Simulation summary

[DFT-PBEsol] tetragonal TiZr3N4H4 in I4mm: reflectivity R(λ = 589 nm) = 33.75 %, refractive index at a wavelength of 589 nm = 3.672, extinction coefficient at 589 nm = 0.585, refractive index at a wavelength of 193 nm = 2.420, extinction coefficient at 193 nm = 2.040
[DFT-PBEsol] Zr2VFe3 in P63/mmc: K0 = 167 GPa
[HISS] rhombohedral EuRbS2 (11-20) surface in R-3m, 4.1 Å film: magnetization M = 1.50 μB/atom
[MACE-MPA-0 (machine-learned potential)] monoclinic Co5WTiTa5 in Cm (remark: not the ground state; doubtful: it relaxed to a cell whose proportions differ from the given one's by over 8%): transverse sound velocity vt of the polycrystalline aggregate = 2.024 km/s, elastic-constant Debye temperature TD = 278.7 K
[optB88-vdW] B2 RhAl in Pm-3m, Li substituting for Al, 1 in 16: density of electronic states g(E) within roughly 0.4 eV on either side of the Fermi level = 0.203 states/eV per atom
[PET-OMAD-S (machine-learned potential)] orthorhombic AlAg14Mg in Amm2, neutral Ag vacancy defect (site 2 of 7), 32-atom cell, from the pure elements: defect formation energy = 0.97 eV
[WC] cubic TaSi (001) surface in P2_13, 10.0 Å film: WF = 4.16 eV
[DFT-r2SCAN] monoclinic SrPO3F (001) surface in P2_1/c, 6.9 Å film: surface energy σ = 0.36 J m⁻²
[DFT-r2SCAN] Hf2Pd2Au, (001) film, about 10 Å thick (on the ordered crystal's own axes), with Ni for the outermost Au: WF = 4.17 eV
[r2SCAN+SOC] hexagonal AgPdZr in P6_3/mmc: density of electronic states g(E) within roughly 0.2 eV on either side of the Fermi level = 0.666 states/eV per atom
[HSEsol] monoclinic MoGe2O6 (001) surface in C2/c, 7.9 Å film (remark: doubtful: this k-mesh is coarse for a metal): WF = 5.94 eV
[DFT-r2SCAN] WC-type RuB: cell parameter a = 2.857 Å, unit-cell edge length c = 2.844 Å; vs lab value: a = 2.852, c = 2.855 Å (WC type)
[DFT (LDA)] TiMn2S6 in P-3m1, Cl substituting for S (site 2 of 3), 1 in 24 (remark: doubtful: it includes the strain energy of another functional's geometry): substitution energy = -0.62 eV
[DFT-HSE06] HfWTi2O8 in C222, neutral Ti vacancy, 36-atom cell: density of electronic states g(E) within roughly 0.4 eV on either side of the Fermi level = 0.022 states/eV per atom, spin polarization P close to the Fermi level = 61.81 %, total magnetization of the cell = 2 μB, largest atomic spin magnetic moment = 0.601 μB
[DFT-r2SCAN] zircon-type VScO4, Au on the Sc site, 1 in 6 (remark: doubtful): calculated largest gap near EF = 1.398 eV; vs lab value: undoped VScO4 (I41/amd): optical gap = 3.49 eV (77 K, lowest band of the luminescence excitation spectrum)
[DFT (LDA)] monoclinic TlNa2As in P2_1/m, neutral interstitial Na, 32-atom cell, from the pure elements (remark: doubtful: it includes the strain energy of another functional's geometry): defect formation energy = -0.03 eV
[evGW0@r2SCAN] Ag2AuGaF6 in C2/m, neutral Cu interstitial, 30-atom cell: calculated largest gap near EF = 2.262 eV, calculated HOMO-LUMO energy gap ΔEHL = 2.262 eV
[DFT-PBEsol] orthorhombic FeEuO3 (100) surface in Pnma, 10.7 Å film (remark: not the ground state): surface energy σ = 1.08 J m⁻²
[DFT-HSE06] tetragonal Ni4La2P3 (100) surface in I-4m2, 5.9 Å film: density of electronic states g(E) within roughly 0.2 eV on either side of the Fermi level = 0.433 states/eV per atom
[DFT-PBEsol] hexagonal BaLiSb in P6_3/mmc, Zn on the Li site, 1 in 8: substitution energy = 1.08 eV
[DFT-PBEsol] monoclinic InHg2AgS4 in Cm, Al on the Hg site (site 1 of 2), 1 in 8: substitution energy = -1.38 eV
[DFT-r2SCAN] monoclinic Tl2Ag2USe4 (010) surface in C2/m, 4.2 Å film: largest atomic spin magnetic moment = 2.047 μB
[TASK] orthorhombic Ca2BN2Cl (001) surface in Pnma, 13.4 Å film: E_vac − E_VBM = 2.55 eV
[DFT-PBEsol] monoclinic Al4CdSbP3Se in Pm: cell volume per atom = 23.3 A^3/atom
[DFT-PBEsol] WTi2C2Si in P3m1, Mn substituting for Ti (site 3 of 4), 1 in 16 (remark: doubtful: the cells may differ in a second way, such as a distortion that only some of them made, so their differences needn't come from the stated change): substitution energy = 1.74 eV
[optB88-vdW] alpha-Ta2C, Ce on the Ta site, 1 in 18: density of electronic states g(E) within roughly 0.4 eV on either side of the Fermi level = 0.427 states/eV per atom
[DFT (LDA)] monoclinic Pt5Rh2 in C2/m: density of electronic states g(E) within roughly 0.2 eV on either side of the Fermi level = 1.880 states/eV per atom
[DFT-HSE06] BiMgCa, (100) thin film, about 9 Å thick (on the ordered crystal's own axes), with Ba for the outermost Ca (remark: doubtful: this k-mesh is coarse for a metal): WF = 3.08 eV
[DFT (LDA)] AuY2Si2, (100) thin film, about 10 Å thick (on the ordered crystal's own axes): density of electronic states g(E) within roughly 0.2 eV on either side of the Fermi level = 0.540 states/eV per atom
[OFR2] tetragonal Ni4Pt3Co in P4/mmm, Fe on the Pt site (site 1 of 2), 16.7% Fe: density of electronic states g(E) within roughly 0.4 eV on either side of the Fermi level = 1.151 states/eV per atom, spin polarization P close to the Fermi level = -48.60 %, total magnetization of the cell = 13.17 μB, largest atomic spin magnetic moment = 3.061 μB
[DFT (LDA)] triclinic Nb2AlTiC4 in P-1, neutral C vacancy defect (next to 1 Al, 3 Nb and 2 Ti), 32-atom cell, from the pure elements (remark: doubtful: it includes the strain energy of another functional's geometry): defect formation energy = 0.44 eV
[DFT-PBEsol] Ta5TiFe2 in P-4m2 (remark: doubtful: the cells may differ in a second way, such as a distortion that only some of them made, so their differences needn't come from the stated change): enthalpy of mixing ΔH_mix from the Pm-3n end members Ta3Fe and Ti3Fe = -8.165 meV/atom